At the PET-OMAD-S (machine-learned potential) level, Cs₂SnSb₂ (space group Ibam) shows a volume of 46 Å³ per atom.
According to r2SCAN, TiRuRhIn (space group F-43m) has a volume of 15 Å³ per atom.
At the PET-MAD-S 1.6 (machine-learned potential) level, Zr3Rh2Cu (space group P4/mmm) shows a volume of 18 Å³ per atom.
At the vdW-DF3-opt2 level, Ca₂MgS₃ (space group P-3m1) shows a volume of 21 Å³ per atom.
At the PET-OMat-S (machine-learned potential) level, TaS (space group Cm) shows a volume of 17 Å³ per atom.
According to r2SCAN+D3(BJ), ordered Zr₀.₇₅Ti₀.₂₅Te₂ (space group R-3m) has a volume of 31 Å³ per atom.
At the r2SCAN level, Lu₃ScC₂F₄ (space group Cm) (remark: doubtful: two programs disagree under PBEsol) shows a volume of 15 Å³ per atom.
According to PBEsol, D019 MoIr₃ (biaxial ε∥ = -1.2%, (11-20) plane) has a volume of 14 Å³ per atom. In the lab, unstrained MoIr3 (P63/mmc) shows a volume of 14.29 Å³/atom (diffraction).
At the HSE12 level, CsAgHfF₆ (space group P312) shows a volume of 23 Å³ per atom.
According to PBEsol, In4GaAs4Sb (space group R3m) has a volume of 28 Å³ per atom.
According to r2SCAN+D3(BJ), LaHBrI (space group P6₃mc) has a volume of 28 Å³ per atom.
At the r2SCAN level, Zr₂PdGe (space group P4/mmm) shows a volume of 18 Å³ per atom.
According to AM05, Ba2SrGa2 (space group P-3m1) has a volume of 37 Å³ per atom.
At the TM level, BaSr₂Sc₄O₉ (space group R-3m) shows a volume of 14 Å³ per atom.
According to PBEsol, K₃RbBeAs₂ (space group R3m) has a volume of 34 Å³ per atom.
According to LDA, VCo3Zn2 (space group P4/mmm) has a volume of 11 Å³ per atom.
According to PET-MAD-S 1.6 (machine-learned potential), SrLaPd₂ (space group P4/mmm) has a volume of 25 Å³ per atom.
According to r2SCAN, NiZn₈ (space group I4/mmm) has a volume of 13 Å³ per atom.
At the mBEEF level, CoIr₇ (space group Fm-3m) shows a volume of 13 Å³ per atom.
According to HSE06, Cd2HgS2Te (space group Imm2) has a volume of 29 Å³ per atom.
According to PBEsol, Ta2NbCN2 (space group Pm) has a volume of 11 Å³ per atom.
According to TM, Pt₄Sb (space group I4/m) has a volume of 16 Å³ per atom.
At the PBEsol level, Nb₁₁Ru (space group Immm) shows a volume of 17 Å³ per atom.
According to vdW-DF2, thallium aluminum molybdate (space group P-3m1) has a volume of 18 Å³ per atom.
According to SCAN, Ca₂GaSi (space group Amm2) has a volume of 25 Å³ per atom.
At the HISS level, Ti₃CuN₂ (space group P6₃/mmc) shows a volume of 11 Å³ per atom.
At the PBEsol level, MgZnO2 (space group I41/amd) shows a volume of 10 Å³ per atom.
At the HSE06 level, CsRbLiRhBr₆ (space group P3m1) shows a volume of 32 Å³ per atom.
According to CAM-B3LYP, NaLiO2 (space group P-6m2) has a volume of 11 Å³ per atom.
At the SevenNet-0 (machine-learned potential) level, ordered Mg₀.₂₅Hg₀.₁₂₅Zn₀.₆₂₅Se (space group P3m1) shows a volume of 25 Å³ per atom.
According to HSE03, BaCa₂Y (space group P4/mmm) has a volume of 45 Å³ per atom.
According to PBEsol, rock-salt LaS (space group Fm-3m) has a volume of 24 Å³ per atom. In the lab, LaS (Fm-3m) shows a volume of 25.08 Å³/atom (diffraction).